Computed values

When paraelectric antimony sulfoiodide is calculated with PBE+D3, the aggregate shear modulus is 12.9 GPa, the effective isotropic Young modulus Y is 32.4 GPa, the aggregate Poisson's ratio is 0.253, the C11 is 35.2 GPa, the C12 is 11.0 GPa and the C13 is 8.9 GPa. When lithium hydride (LiH) [Fm-3m] is calculated with HSE, the aggregate shear modulus is 45.1 GPa, the effective isotropic Young modulus Y is 96.5 GPa, the aggregate Poisson's ratio is 0.0708, the C11 is 87.1 GPa, the C12 is 12.6 GPa and the C13 is 12.6 GPa. As measured, it has a shear modulus of 35.6 GPa (powder, ultrasonic pulse-echo), a Young's modulus of 77.6 GPa (polycrystal, 298 K, 7Li isotope, ultrasound), a Poisson's ratio of 0.089 (polycrystal, 298 K, 7Li isotope, Voigt average of single-crystal constants, ultrasound), a C11 of 66.8 GPa (single crystal, 298 K, 7Li isotope, adiabatic) and a C12 of 14.9 GPa (298 K, adiabatic, 7Li isotope). When fluorite-type Ga2Au is calculated with vdW-DF3-opt2, the aggregate shear modulus is 16.5 GPa, the effective isotropic Young modulus Y is 46.0 GPa, the aggregate Poisson's ratio is 0.392, the C11 is 85.2 GPa, the C12 is 63.7 GPa and the C13 is 63.7 GPa. When chalcopyrite CuInSe2 [I-42d] is calculated with BLYP, the aggregate shear modulus is 20.9 GPa, the effective isotropic Young modulus Y is 54.2 GPa, the aggregate Poisson's ratio is 0.293, the C11 is 60.7 GPa, the C12 is 35.1 GPa and the C13 is 35.1 GPa. Measurements on CuInSe2 (I-42d) find a shear modulus of 21.81 GPa (polycrystal, 295 K, from pulse-echo speeds of sound), a Young's modulus of 68.8 GPa (chalcopyrite, ultrasound) and a Poisson's ratio of 0.35 (polycrystal, 295 K, from pulse-echo speeds of sound). We ran optB88-vdW on delafossite palladium cobaltate and found that its aggregate shear modulus is 87.5 GPa, its effective isotropic Young modulus Y is 230 GPa, its aggregate Poisson's ratio is 0.317, its C11 is 316 GPa, its C12 is 122 GPa and its C13 is 133 GPa. We ran rVV10 on skutterudite iridium triarsenide and found that its aggregate shear modulus is 78.0 GPa, its effective isotropic Young modulus Y is 192 GPa, its aggregate Poisson's ratio is 0.229, its C11 is 231 GPa, its C12 is 61.2 GPa and its C13 is 61.2 GPa. When the iron oxide Fe4O5 [Cmcm] is calculated with PBE+U, the aggregate shear modulus is 47.5 GPa, the effective isotropic Young modulus Y is 130 GPa, the aggregate Poisson's ratio is 0.366, the C11 is 305 GPa, the C12 is 110 GPa and the C13 is 103 GPa. When ZnSO4·7H2O [P212121] is calculated with vdW-DF3-opt2, the aggregate shear modulus is 11.8 GPa, the effective isotropic Young modulus Y is 31.2 GPa, the aggregate Poisson's ratio is 0.321, the C11 is 41.6 GPa, the C12 is 23.7 GPa and the C13 is 23.4 GPa. When MnWO4 [P2/c] is calculated with optB88-vdW, the aggregate shear modulus is 57.7 GPa, the effective isotropic Young modulus Y is 151 GPa, the aggregate Poisson's ratio is 0.308, the C11 is 189 GPa, the C12 is 87.2 GPa and the C13 is 101 GPa. When chalcopyrite cadmium tin arsenide is calculated with revPBE, the aggregate shear modulus is 22.3 GPa, the effective isotropic Young modulus Y is 57.2 GPa, the aggregate Poisson's ratio is 0.281, the C11 is 63.3 GPa, the C12 is 33.4 GPa and the C13 is 33.9 GPa. In the lab, it shows a Young's modulus of 75.3 GPa. We ran HSE on rock-salt CsF [Fm-3m] and found that its aggregate shear modulus is 10.0 GPa, its effective isotropic Young modulus Y is 26.1 GPa, its aggregate Poisson's ratio is 0.304, its C11 is 40.4 GPa, its C12 is 13.1 GPa and its C13 is 13.1 GPa. In experiments on it, the shear modulus is 9.61 GPa (NaCl structure, polycrystal, 298 K, Voigt-Reuss-Hill average of single-crystal constants, from single-crystal elastic constants), the Young's modulus is 25.41 GPa (NaCl structure, polycrystal, 298 K, Voigt-Reuss-Hill average of single-crystal constants, from single-crystal elastic constants), the Poisson's ratio is 0.323 (NaCl structure, polycrystal, 298 K, Voigt-Reuss-Hill average of single-crystal constants, from single-crystal elastic constants), the C11 is 50.8 GPa (300 K) and the C12 is 13.8 GPa (NaCl structure). When tetragonal zircon bismuth vanadate [I41/amd] is calculated with HSEsol, the aggregate shear modulus is 40.3 GPa, the effective isotropic Young modulus Y is 110 GPa, the aggregate Poisson's ratio is 0.362, the C11 is 214 GPa, the C12 is 51.1 GPa and the C13 is 97.4 GPa. We ran revTPSS on zinc telluride (ZnTe) [F-43m] and found that its aggregate shear modulus is 23.1 GPa, its effective isotropic Young modulus Y is 59.4 GPa, its aggregate Poisson's ratio is 0.288, its C11 is 66.4 GPa, its C12 is 36.7 GPa and its C13 is 36.7 GPa. In the lab, ZnTe (F-43m) shows a shear modulus of 23.5 GPa, a Young's modulus of 61.1 GPa, a Poisson's ratio of 0.3, a C11 of 71.3 GPa (300 K) and a C12 of 40.9 GPa (cubic). When B2 CdTm is calculated with r2SCAN0, the aggregate shear modulus is 39.8 GPa, the effective isotropic Young modulus Y is 100 GPa, the aggregate Poisson's ratio is 0.256, the C11 is 96.9 GPa, the C12 is 54.0 GPa and the C13 is 54.0 GPa. When BaV2O6·H2O [P212121] is calculated with r2SCAN0, the aggregate shear modulus is 18.6 GPa, the effective isotropic Young modulus Y is 47.4 GPa, the aggregate Poisson's ratio is 0.273, the C11 is 65.5 GPa, the C12 is 30.9 GPa and the C13 is 24.7 GPa. We ran vdW-DF2 on boron suboxide (B6O) [R-3m] and found that its aggregate shear modulus is 209 GPa, its effective isotropic Young modulus Y is 475 GPa, its aggregate Poisson's ratio is 0.138, its C11 is 573 GPa, its C12 is 106 GPa and its C13 is 45.6 GPa. Measurements on it find a shear modulus of 203 GPa (ceramic, 298 K, with <1% boron, extrapolated to zero porosity) and a Young's modulus of 459 GPa (ceramic, 298 K, with <1% B2O3, extrapolated to zero porosity). We ran PBE0 on orthorhombic chromium arsenide and found that its aggregate shear modulus is 70.4 GPa, its effective isotropic Young modulus Y is 172 GPa, its aggregate Poisson's ratio is 0.221, its C11 is 186 GPa, its C12 is 66.4 GPa and its C13 is 65.8 GPa. When Bi2Ge3O9 [P63/m] is calculated with r2SCAN+D4, the aggregate shear modulus is 36.2 GPa, the effective isotropic Young modulus Y is 89.0 GPa, the aggregate Poisson's ratio is 0.231, the C11 is 116 GPa, the C12 is 20.1 GPa and the C13 is 35.1 GPa. We ran r2SCANh on marcasite-type FeSe2 [Pnnm] and found that its aggregate shear modulus is 103 GPa, its effective isotropic Young modulus Y is 239 GPa, its aggregate Poisson's ratio is 0.160, its C11 is 258 GPa, its C12 is 35.2 GPa and its C13 is 70.5 GPa. We ran BLYP on ferroelectric sodium nitrite and found that its aggregate shear modulus is 11.2 GPa, its effective isotropic Young modulus Y is 28.8 GPa, its aggregate Poisson's ratio is 0.290, its C11 is 27.7 GPa, its C12 is 13.7 GPa and its C13 is 12.1 GPa. We ran BLYP on barium manganese fluoride (BaMnF4) [Cmc21] and found that its aggregate shear modulus is 19.8 GPa, its effective isotropic Young modulus Y is 52.6 GPa, its aggregate Poisson's ratio is 0.329, its C11 is 112 GPa, its C12 is 33.7 GPa and its C13 is 52.6 GPa. We ran optB86b-vdW on calcite calcium carbonate and found that its aggregate shear modulus is 33.0 GPa, its effective isotropic Young modulus Y is 87.3 GPa, its aggregate Poisson's ratio is 0.321, its C11 is 158 GPa, its C12 is 64.2 GPa and its C13 is 59.5 GPa. As measured, it has a shear modulus of 30.6 GPa (calcite, isotropic polycrystalline average), a Young's modulus of 88.3 GPa (polycrystal, compacted powder, extrapolated to zero porosity, four-point beam bending), a Poisson's ratio of 0.31 (calcite), a C11 of 144 GPa (calcite), a C12 of 53.9 GPa (calcite) and a C13 of 50.8 GPa (calcite, single crystal). When the lanthanum ruthenium antimonide LaRu4Sb12 [Im-3] is calculated with optB88-vdW, the aggregate shear modulus is 48.9 GPa, the effective isotropic Young modulus Y is 125 GPa, the aggregate Poisson's ratio is 0.277, the C11 is 186 GPa, the C12 is 46.6 GPa and the C13 is 46.6 GPa. As measured, it has a C11 of 167.6 GPa (single crystal, 77 K, ultrasound). When Os [P63/mmc] is calculated with HSEsol, the aggregate shear modulus is 317 GPa, the effective isotropic Young modulus Y is 780 GPa, the aggregate Poisson's ratio is 0.228, the C11 is 873 GPa, the C12 is 261 GPa and the C13 is 261 GPa. When Os (P63/mmc) is measured, the shear modulus is 275.2 GPa (single crystal, Hill average of measured single-crystal constants), the Young's modulus is 620 GPa (hexagonal, 298 K), the Poisson's ratio is 0.25 (hcp, 298 K, annealed), the C11 is 749.5 GPa (single crystal, 300 K), the C12 is 229.9 GPa (single crystal, 300 K) and the C13 is 217.8 GPa (single crystal, 300 K). When Hf2SnC MAX phase [P63/mmc] is calculated with rev-vdW-DF2, the aggregate shear modulus is 89.4 GPa, the effective isotropic Young modulus Y is 223 GPa, the aggregate Poisson's ratio is 0.245, the C11 is 250 GPa, the C12 is 68.7 GPa and the C13 is 106 GPa. In the lab, Hf2SnC (P63/mmc) shows a Young's modulus of 237 GPa (211 MAX phase). We ran HSEsol on L12 Rh3Nb and found that its aggregate shear modulus is 184 GPa, its effective isotropic Young modulus Y is 460 GPa, its aggregate Poisson's ratio is 0.252, its C11 is 498 GPa, its C12 is 214 GPa and its C13 is 214 GPa. We ran LAK on zincblende cadmium sulfide [F-43m] and found that its aggregate shear modulus is 18.6 GPa, its effective isotropic Young modulus Y is 50.4 GPa, its aggregate Poisson's ratio is 0.356, its C11 is 72.1 GPa, its C12 is 51.3 GPa and its C13 is 51.3 GPa. Measurements on CdS (P63mc) find a Young's modulus of 45 GPa and a Poisson's ratio of 0.364 (isotropic average of measured elastic constants). Measurements on CdS (hexagonal, P63mc) find a shear modulus of 15 GPa (polycrystal, 293 K). We ran rVV10 on γ-titanium aluminide [P4/mmm] and found that its aggregate shear modulus is 70.9 GPa, its effective isotropic Young modulus Y is 177 GPa, its aggregate Poisson's ratio is 0.248, its C11 is 208 GPa, its C12 is 57.6 GPa and its C13 is 88.1 GPa. Experiment gives TiAl (γ, P4/mmm) a shear modulus of 75.7 GPa (298 K), a Young's modulus of 185 GPa (298 K) and a Poisson's ratio of 0.238. We ran r²SCAN on titanium beryllide (TiBe12) [I4/mmm] and found that its aggregate shear modulus is 144 GPa, its effective isotropic Young modulus Y is 315 GPa, its aggregate Poisson's ratio is 0.0927, its C11 is 370 GPa, its C12 is -5.8 GPa and its C13 is 31.3 GPa. Measurements on it find a shear modulus of 127 GPa (ceramic, ultrasonic velocity), a Young's modulus of 294.9 GPa (polycrystal, nanoindentation) and a Poisson's ratio of 0.099 (D2b). We ran vdW-DF3-opt2 on ulexite (NaCaB5O6(OH)6·5H2O) and found that its aggregate shear modulus is 20.5 GPa, its effective isotropic Young modulus Y is 53.1 GPa, its aggregate Poisson's ratio is 0.294, its C11 is 86.1 GPa, its C12 is 21.0 GPa and its C13 is 23.7 GPa. When dimorphite (tetraarsenic trisulfide) is calculated with BEEF-vdW, the aggregate shear modulus is 1.80 GPa, the effective isotropic Young modulus Y is 4.69 GPa, the aggregate Poisson's ratio is 0.303, the C11 is 6.7 GPa, the C12 is 3.3 GPa and the C13 is 2.9 GPa. We ran LAK on B2 RuAl [Pm-3m] and found that its aggregate shear modulus is 109 GPa, its effective isotropic Young modulus Y is 277 GPa, its aggregate Poisson's ratio is 0.277, its C11 is 326 GPa, its C12 is 147 GPa and its C13 is 147 GPa. In experiments on it, the shear modulus is 106 GPa (polycrystal, experimental column of Table 8), the Young's modulus is 267 GPa and the Poisson's ratio is 0.28 (polycrystal, experimental column of Table 8).